Calculated properties

When CdHg2Zn2Se5 (space group R3m, rhombohedral) (R3m ordering, 25% unlike pairs) is calculated with HSE, the computed E_g is 0.86 eV.
We ran GGA-PBEsol on MgZnTe2 (space group Pmn21, orthorhombic) (under uniaxial strain of +3% in the [100] direction, other dimensions fixed) and found that its computed E_g is 1.53 eV.
In experiments on unstrained Ta2O5 (phase not stated), the band gap is 4.0 eV (approximate). When Ta2O5 (space group C2/m, monoclinic) (uniaxial strain ε = +2.4% along [001]) is calculated with DD-r2SCANH, the computed E_g is 6.03 eV.
When InSb4Te7 (space group P-3m1, trigonal) (biaxially strained by +1.6% in the (0001) plane) is calculated with GGA-PBEsol, the computed E_g is 0.00 eV.
We ran GGA-PBEsol on UAgSb2 (space group P4/nmm) and found that its computed E_g is 0.00 eV.
We ran M11-L on Ga4Al4P5As3 (space group Pmm2, orthorhombic) and found that its computed E_g is 1.85 eV.
When C24H18N6 (space group P-1) (at 0.5 GPa) is calculated with HSEsol, the computed E_g is 0.47 eV.
We ran GGA-PBEsol on CrTi2NbN4 (space group C2/m, monoclinic) and found that its computed E_g is 0.00 eV.
We ran DFT-LDA on Heusler VFe2Al (biaxially strained by +1% in the (001) plane) and found that its computed E_g is 0.00 eV.
When CaZn2O3 (space group Immm) (at 5 GPa) is calculated with r²SCAN, the computed E_g is 1.90 eV.
When AlCrRh4Ga2 (space group P4/mmm, tetragonal) is calculated with GGA-PBEsol, the computed E_g is 0.00 eV.
We ran HISS on Ta2Se3 (space group P21/m) (-3% biaxial strain in the (001) plane) and found that its computed E_g is 0.00 eV.
We ran HSE on Ti3C2As (space group P63/mmc, hexagonal) (biaxially strained by -2% in the (10-10) plane) and found that its computed E_g is 0.00 eV.
When Na2ScInCl6 (space group R3) (R3 order with 50% unlike pairs) is calculated with DD-RSH-CAM, the computed E_g is 5.38 eV.
We ran HSE on ScAg2InS4 (space group P2/m, monoclinic) (using the ScAg2BiS4 cell parameters) and found that its computed E_g is 0.85 eV.
When TaNbRu4 (space group P-3m1, trigonal) (using the TaNbCo4 cell parameters) is calculated with HISS, the computed E_g is 0.00 eV.
We ran MN12-SX on Cs2CdZnF6 (space group Fm-3m, cubic) and found that its computed E_g is 5.71 eV.
Experimentally, GdH3 (P-3c1) has an optical gap of 2.55 eV (at an unstated temperature, by optical transmission, on a film). We ran HSE on GdH3 (space group P63/mmc) (+2% biaxial strain in the (0001) plane, other dimensions held) and found that its computed E_g is 0.00 eV.
When CaMgSn2P4 (space group I-4, tetragonal) is calculated with WC, the computed E_g is 1.14 eV.
In experiments on unstrained V3Pd (A15, Pm-3n), the band gap is 0 eV (a metal, no gap). We ran AM05 on A15 V3Pd (space group Pm-3n) (+3.38% shear strain between [001] and [110]) and found that its computed E_g is 0.00 eV.
We ran HSE06+D3(BJ) on TiNb3SSe7 (space group Pm, monoclinic) and found that its computed E_g is 0.00 eV.
We ran HSE on MnFePtNi5 (space group Amm2) (on the lattice of MnFeCoNi5) and found that its computed E_g is 0.00 eV.
When CrFe6Ge6 (space group P6/mmm, hexagonal) is calculated with GGA-PBEsol, the computed E_g is 0.00 eV.
When Au2SiSe2S (space group Cmc21, orthorhombic) is calculated with vdW-DF2, the computed E_g is 1.27 eV.